Calculated properties

1. hcp Ni (P63/mmc), -2% biaxial strain in the (10-10) plane: r2SCAN meta-GGA density of states within about 0.2 eV of the Fermi level 1.736 states/eV per atom, mean Fermi velocity 2.272 10⁵ m/s, spin polarisation near the Fermi level -83.69 %, largest spin moment on one atom 0.738 μB, energy relative to the unstrained cell 12.36 meV/atom, mean in-plane stress, positive in tension -8.043 GPa; vs measured: unstrained Ni (Fm-3m): ordered moment 0.6 μB (for Ni, reduced to saturation at 0 K)
2. Ta4Ni3 (P6/mmm, no. 191): GGA-PBEsol density of states within about 0.2 eV of the Fermi level 0.892 states/eV per atom, shear modulus (Hill average) 125.5 GPa, Young's modulus (Hill average) 318.6 GPa, elastic constant C11 425.6 GPa, elastic constant C12 135.5 GPa, elastic constant C13 121.8 GPa